* TbOs2Si2 (space group I4/mmm): DFT-HSE06 volume 16.7 Å³/atom; vs lab value: volume = 16.62 Å³/atom (diffraction)
* orthorhombic ordered CdSe0.6Te0.4 (space group Imm2), +1.6% isotropic strain within the (010) plane: DFT-PBEsol volume 30.9 Å³/atom
* tetragonal GeSi2 (space group I-4m2): SCAN volume 20.9 Å³/atom
* tetragonal Ni6SiAs (space group P4/mmm): optB86b-vdW volume 11.0 Å³/atom
* tetragonal NbMo5Pt2 (space group P-4m2): DFT-PBEsol volume 15.5 Å³/atom
* tetragonal MgCdGe2As4 (space group I-4): DFT-PBEsol volume 24.8 Å³/atom
* tetragonal V2Co3Al (space group P4/mmm): DFT-PBEsol volume 11.6 Å³/atom
* cubic MgRuCoSi (space group F-43m): SevenNet-0 (machine-learned potential) volume 12.7 Å³/atom